Benchmark for YbCl2 (Pbca)

### Formation energy
| source | value | notes |
|---|---|---|
| revPBE+D3 | -2.436 eV/atom | calculated |
| DFT (r2SCAN) | -2.619 eV/atom | calculated |
| revTPSS | -2.271 eV/atom | calculated |
| hybrid DFT (HSE06) | -2.503 eV/atom | calculated |
| r2SCAN, corrected for spin-orbit coupling | -2.577 eV/atom | calculated |
| BEEF-vdW | -2.433 eV/atom | calculated |
| DFT (LDA) | -2.502 eV/atom | calculated |
| vdW-DF2 | -2.551 eV/atom | calculated |
| r2SCAN0 | -2.757 eV/atom | calculated |
| r2SCAN-L | -2.508 eV/atom | calculated |
| PBE+D3 | -2.415 eV/atom | calculated |
| PBE0 | -2.517 eV/atom | calculated |
| DFT (PBE) | -2.273 eV/atom | calculated |
| DFT (PBEsol) | -2.324 eV/atom | calculated |
| experiment | -191.1 kcal/mol, or -2.762 eV/atom | formation enthalpy, 298 K |

### Volume
| source | value | notes |
|---|---|---|
| BEEF-vdW | 27 Å³/atom | calculated |
| DFT (LDA) | 22.51 Å³/atom | calculated |
| r2SCAN0 | 25.46 Å³/atom | calculated |
| optB88-vdW | 24.73 Å³/atom | calculated |
| RPBE | 27.87 Å³/atom | calculated |
| hybrid DFT (HSE06) | 26.14 Å³/atom | calculated |
| vdW-DF2 | 27.02 Å³/atom | calculated |
| DFT (PBE) | 25.76 Å³/atom | calculated |
| rev-vdW-DF2 | 24.41 Å³/atom | calculated |
| PBE+D3 | 24.49 Å³/atom | calculated |
| PET-OMATPES (a learned potential that was trained on r2SCAN), at its own relaxed structure and not DFT's | 24.44 Å³/atom | calculated |
| DFT (PBEsol) | 23.83 Å³/atom | calculated |
| PBE0 | 26.08 Å³/atom | calculated |
| DFT (r2SCAN) | 24.83 Å³/atom | calculated |
| experiment | 25.61 Å³/atom | diffraction |

### Density
| source | value | notes |
|---|---|---|
| DFT (r2SCAN) | 5.44 g/cm³ | calculated |
| experiment | 5.27 g/cm³ | - |